First-principles data

## PdS2O5 (space group Cmcm)
r2SCAN+rVV10 results
formation enthalpy: -1.0 eV per atom

## Zn11MgSr (space group C2/m)
r2SCAN meta-GGA results
formation enthalpy: -0.1 eV per atom

## Rb2TiPoS2 (space group Cmcm)
r2SCAN+rVV10 results
formation enthalpy: -1.4 eV per atom

## Ag2Pt3Ni (space group P-3m1)
r2SCAN meta-GGA results
formation enthalpy: -0.1 eV per atom

## In2Se3 (diindium triselenide) (space group R-3c)
r2SCAN+rVV10 results
formation enthalpy: -0.7 eV per atom
measured: In2Se3 (SOL-A): formation enthalpy = -78 kcal/mol (298 K)

## Pd5Ge (space group Cmmm)
r2SCAN meta-GGA results
formation enthalpy: -0.2 eV per atom

## MnCaSi (space group P4/nmm)
r2SCAN meta-GGA results
formation enthalpy: -0.5 eV per atom

## ErNaP4O12 (space group P21/c)
r2SCAN meta-GGA results
formation enthalpy: -2.7 eV per atom

## PtGd (space group Pnma)
r2SCAN meta-GGA results
formation enthalpy: -1.3 eV per atom
measured: formation enthalpy = -218.6 kJ/mol, or -1.133 eV/atom (powder, direct synthesis calorimetry)

## C4H12N2O8SeU (space group C2/m)
r2SCAN+rVV10 results
formation enthalpy: -0.8 eV per atom

## C10H4Cl4O2 (space group I41/a)
r2SCAN+rVV10 results
formation enthalpy: 0.1 eV per atom

## In4PdCe (space group Cmcm)
r2SCAN meta-GGA results
formation enthalpy: -0.6 eV per atom